{"formula": "ordered Hf0.5Zr1.5Pd", "sg": "P4mm", "xc": "r2SCAN", "unit-cell edge length a [Å]": 3.317, "c-axis length [Å]": 10.82, "crystallographic density Dx [g/cm3]": 9.280, "mean nearest-neighbor separation [Å]": 2.888, "average bond length from Hf to its 14 closest atoms [Å]": 3.151}
{"formula": "La2Hf2O5Se2", "sg": "I4/mmm", "xc": "r2SCAN", "unit-cell edge length a [Å]": 4.061, "c-axis length [Å]": 24.78, "crystallographic density Dx [g/cm3]": 7.093, "mean nearest-neighbor separation [Å]": 2.313}
{"formula": "BeCdO2", "sg": "I-42d", "case": "P = 1.5 GPa", "xc": "r2SCAN", "unit-cell edge length a [Å]": 4.662, "c-axis length [Å]": 7.611, "crystallographic density Dx [g/cm3]": 6.161, "mean nearest-neighbor separation [Å]": 1.799, "minimum first-shell coordination distance d_min of Be [Å]": 1.657, "longest Be–X distance (X = first-shell neighbor) [Å]": 1.657}
{"formula": "laitakarite (Bi4Se3)", "sg": "R-3m", "case": "-4.5% uniaxial strain along [1-100]", "xc": "r²SCAN+D3(BJ)", "unit-cell edge length a [Å]": 4.142, "c-axis length [Å]": 41.76, "crystallographic density Dx [g/cm3]": 8.377, "mean nearest-neighbor separation [Å]": 2.920, "minimum first-shell coordination distance d_min of Se [Å]": 2.850, "longest Se–X distance (X = first-shell neighbor) [Å]": 3.082, "experimental value": "unstrained Bi4Se3 (R-3m): a = 4.27, c = 40 Å (diffraction)"}
{"formula": "GeSi7C2", "sg": "R3m", "case": "at 2 GPa", "xc": "r2SCAN", "unit-cell edge length a [Å]": 3.548, "c-axis length [Å]": 44.35, "crystallographic density Dx [g/cm3]": 3.021, "mean nearest-neighbor separation [Å]": 2.112, "minimum first-shell coordination distance d_min of C [Å]": 1.892, "longest C–X distance (X = first-shell neighbor) [Å]": 2.136}
{"formula": "MgCdHgS3", "sg": "Imm2", "xc": "PBEsol", "unit-cell edge length a [Å]": 4.108, "cell length b [Å]": 4.110, "c-axis length [Å]": 17.16, "crystallographic density Dx [g/cm3]": 4.968, "mean nearest-neighbor separation [Å]": 2.488, "average bond length from S to its 4 closest atoms [Å]": 2.504}
{"formula": "Ti2WMoS2Se6", "sg": "Pmm2", "case": "under biaxial strain of +1% in the (010) plane", "xc": "r²SCAN+D3(BJ)", "unit-cell edge length a [Å]": 3.356, "cell length b [Å]": 12.56, "c-axis length [Å]": 5.913, "crystallographic density Dx [g/cm3]": 6.086, "mean nearest-neighbor separation [Å]": 2.495, "minimum first-shell coordination distance d_min of W [Å]": 2.531}
{"formula": "Bi3SbSe2Te4", "sg": "R3m", "xc": "r²SCAN+D3(BJ)", "unit-cell edge length a [Å]": 4.284, "c-axis length [Å]": 60.83, "crystallographic density Dx [g/cm3]": 7.300, "mean nearest-neighbor separation [Å]": 3.000}
{"formula": "Na3InP2O8", "sg": "C2/m", "xc": "r2SCAN", "unit-cell edge length a [Å]": 8.636, "cell length b [Å]": 5.465, "c-axis length [Å]": 7.023, "crystallographic density Dx [g/cm3]": 3.745, "mean nearest-neighbor separation [Å]": 1.736, "conventional-cell β [degrees]": 90.14}
{"formula": "15R-ZnS", "case": "uniaxially strained by +2.4% along [11-20]", "xc": "r2SCAN", "unit-cell edge length a [Å]": 3.803, "c-axis length [Å]": 46.60, "crystallographic density Dx [g/cm3]": 4.092, "mean nearest-neighbor separation [Å]": 2.335, "minimum first-shell coordination distance d_min of S [Å]": 2.334, "longest S–X distance (X = first-shell neighbor) [Å]": 2.348, "experimental value": "unstrained ZnS (SiC-type polytype, c = 46.79 A, R3m): a = 3.822, c = 46.79 Å; unstrained ZnS (hexagonal, P63mc): density = 4.09 g/cm³"}
{"formula": "Ir5Ni", "sg": "P4/mmm", "case": "under biaxial strain of -1% in the (110) plane", "xc": "r2SCAN", "unit-cell edge length a [Å]": 2.707, "c-axis length [Å]": 11.02, "crystallographic density Dx [g/cm3]": 20.98, "mean nearest-neighbor separation [Å]": 2.616, "minimum first-shell coordination distance d_min of Ni [Å]": 2.550, "longest Ni–X distance (X = first-shell neighbor) [Å]": 2.707}
{"formula": "Hf2Si", "sg": "I4/mcm", "xc": "r2SCAN", "unit-cell edge length a [Å]": 6.559, "c-axis length [Å]": 5.170, "crystallographic density Dx [g/cm3]": 11.50, "mean nearest-neighbor separation [Å]": 2.723, "average bond length from Hf to its 15 closest atoms [Å]": 3.167, "experimental value": "a = 6.48, c = 5.21 Å (tetragonal), density = 11.685 g/cm³ (X-ray)"}